Calculated properties

Crystal & Symmetry & System & Theory & Remark & Magnetization M [μB/atom] & experimental value \\
\hline
Mn₇Pd₉ & I4/mmm & 3 GPa & DFT-r2SCAN & not the ground state & 2.0 & - \\
O₃TiV & R3c & - & r²SCAN+rVV10 & - & 0.0 & - \\
ReAu3Cu & C2/c & -1% biaxial strain in the (100) plane & DFT-HSE06 & - & 0.5 & - \\
CuHf₅Mn₄ & P4/mmm & - & DFT-r2SCAN & - & 0.2 & - \\
HfZrCo2Pt2Zn2 & P-4m2 & on the lattice of HfZrCo2Ni2Zn2 & HISS & - & 0.3 & - \\
Co₂Mo₃Nb₄ & P3̄m1 & - & r²SCAN+rVV10 & - & 0.4 & - \\
double perovskite barium iron molybdate & - & -2.4% equibiaxial strain in (110), other strain components zero & DFT-r2SCAN & - & 0.4 & unstrained Ba2FeMoO6 (Fm-3m): saturation moment per atom 0.36 μB (powder, SQUID magnetometry) \\
HfVO4 & P-421m & on the lattice of HfNbO4 & DFT-HSE06 & - & 0.2 & - \\
CoPd & Pm3̄m & constrained to the CoNi lattice & AM05 & - & 0.9 & unstrained CoPd (Fm-3m): saturation moment per atom 1.16 μB (extrapolated to 0 K and infinite field, magnetic induction) \\
CoNi₂Pd & P4/mmm & +2% equibiaxial strain in (001), other strain components zero & WC & - & 0.9 & - \\
CrPt6Sn & P4/mmm & on the lattice of CrRh6Sn & DFT (LDA) & - & 0.3 & - \\
Ba₃Fe₂Se₉Sr & P3m1 & 1.5 GPa & DFT-r2SCAN & not the ground state & 0.0 & - \\
W2MnPtNi2 & P4mm & - & LAK & not the ground state & 0.7 & - \\
CoGaNiRu & F4̄3m & - & HISS & - & 0.8 & - \\
rutile VO2 & P42/mnm & +1.5% uniaxial strain along [110] & rMGGAC & - & 0.3 & - \\
CoPt₄ & I4/mmm & - & DFT (LDA) & - & 0.5 & - \\
FeNi₄Pt₄Ru & P4mm & - & DFT-HSE06 & - & 0.9 & - \\
Hf₂S₂Se₄V & Cm & - & r²SCAN+D3(BJ) & - & 0.1 & - \\
F₆RhTl₂ & Fm3̄m & uniaxial ε_[110] = -3%, ε⊥ = 0 & DFT-PBEsol & - & 0.1 & - \\
BrCl₂IMn₂ & R3m & - & r²SCAN+rVV10 & - & 1.7 & - \\
Sr2UNiO6 & Fm-3m & - & EV93 & - & 0.2 & - \\
LiMnAs & P4/nmm & - & rSCAN & - & 0.0 & - \\
FeN₂Zr₄ & Cmcm & ferromagnetic configuration & HSEsol & - & 0.2 & - \\
NiCo6Al & P4/mmm & - & DFT-PBEsol & - & 1.1 & - \\